## Cs2PbHgCl6 (Fm-3m), -1.2% uniaxial strain along [111]
r²SCAN results
mean atomic volume: 33 Å³ per atom

## Bi2SrO4 (C2/m, monoclinic), -1% biaxial strain in the (100) plane
MACE-MPA-0+D3(BJ) (machine-learned potential) results
mean atomic volume: 18 Å³ per atom

## KAsTi2O6 (Amm2, orthorhombic), at 6 GPa
r²SCAN results
mean atomic volume: 12 Å³ per atom

## ordered In0.5Al0.5P0.5Sb0.5 (P2221, orthorhombic)
optPBE-vdW results
mean atomic volume: 28 Å³ per atom

## HgF2 (P42/mnm, tetragonal)
HSE06 results
mean atomic volume: 17 Å³ per atom
measured: HgF2 (Fm-3m): volume = 14.17 Å³/atom (diffraction)

## ordered Mn3Si0.5Ge0.5C (I-42m, tetragonal), +1% biaxial strain in the (001) plane
HSE06 results
remark: doubtful: it relaxed to a cell whose proportions differ from the given one's by over 8%
mean atomic volume: 14 Å³ per atom

## Ni3Sb4 (C2/m)
PBEsol results
mean atomic volume: 18 Å³ per atom

## RhCaAs (P213, cubic)
PBEsol results
mean atomic volume: 21 Å³ per atom

## ordered Mg0.25Zn0.75HfN2 (C2, monoclinic)
MACE-MPA-0 (machine-learned potential) results
mean atomic volume: 14 Å³ per atom

## SnMgAs2O8 (C2/m, monoclinic)
r²SCAN results
mean atomic volume: 12 Å³ per atom

## hexagonal Cr2N, -1.6% uniaxial strain along [0001]
CHGNet 0.3.0 (machine-learned potential) results
mean atomic volume: 10 Å³ per atom
measured: unstrained Cr2N (P-31m): volume = 9.97 Å³/atom (diffraction)

## Ga2ZnHf (P4/mmm, tetragonal)
LDA results
mean atomic volume: 15 Å³ per atom